Calculated properties

We ran OFR2 on V2HfN (P4/nmm) and found that its density of states within about 0.2 eV of the Fermi level is 0.832 states/eV per atom.
When InGa3S2Se4 (P1) is calculated with HSE06, the density is 4.530 g/cm³, the mean distance to the nearest neighbour is 2.328 Å, the lattice constant a is 6.760 Å, the lattice constant b is 6.766 Å, the lattice constant c is 6.884 Å and the mean distance from Ga to its 4 nearest neighbours is 2.399 Å.
We ran TM on TiVW (P3m1) and found that its density of states within about 0.2 eV of the Fermi level is 1.238 states/eV per atom and its mean Fermi velocity is 2.792 10⁵ m/s.
When Hf5BN4 (I4/m) is calculated with vdW-DF3-opt1, the calculated band gap is 0.0 eV.
We ran CHGNet 0.3.0 (machine-learned potential) on hexagonal close-packed Mg (uniaxial strain ∥ [11-20]: -3.6%) and found that its volume is 23 Å³/atom. As measured, unstrained Mg (P63/mmc) has a volume of 23.24 Å³/atom (diffraction).
We ran PBEsol on PbCa3F8 (Pm-3m) and found that its volume is 14 Å³/atom.
When Mg2PtAg (P4/mmm) is calculated with WC, the lowest optical phonon at the zone centre (negative if imaginary) is 94.99 cm⁻¹.
When beta-PbO2 ((100)-plane biaxial strain: -2.4%) is calculated with HSE06, the volume is 14 Å³/atom. In experiments on unstrained PbO2 (P42/mnm), the volume is 13.88 Å³/atom (diffraction).
We ran PBEsol on RhTi3 (Pm-3m) and found that its density of states within about 0.2 eV of the Fermi level is 1.789 states/eV per atom and its mean Fermi velocity is 2.570 10⁵ m/s.
We ran r2SCAN on Cd4Sr4SiGe3 (I4mm) (lattice parameters set to Ca4Cd4SiGe3 values) and found that its density of states within about 0.4 eV of the Fermi level is 0.198 states/eV per atom.
When Zr2SSe2Te (Pm) is calculated with HSE06+D3(BJ) (remark: doubtful: the gap is so narrow that the bands may be crossed or inverted), the calculated band gap is 0.1 eV.
We ran LDA on Ag3PS4 (Pmn2_1) ((001)-plane biaxial strain: +0.5%) and found that its energy relative to the unstrained cell is 0.363 meV/atom and its mean in-plane stress, positive in tension is 0.573 GPa.
When AgGeP2 (I-42d) is calculated with MACE-MPA-0 (machine-learned potential), the formation energy is 0.1 eV/atom.
When KLiSO4 (I-4) is calculated with HSE06, the calculated band gap is 7.2 eV.
When MgCsAs (C2/m) is calculated with r2SCAN, the lowest optical phonon at the zone centre (negative if imaginary) is 43.44 cm⁻¹.
When orthorhombic MgSiN2 (Pna2_1) (uniaxial strain ∥ [100]: -2.4%) is calculated with r2SCAN, the calculated smallest direct gap is 5.286 eV. When MgSiN2 (Pna21) is measured, the smallest direct gap is 6.35 eV (film, optical transmittance).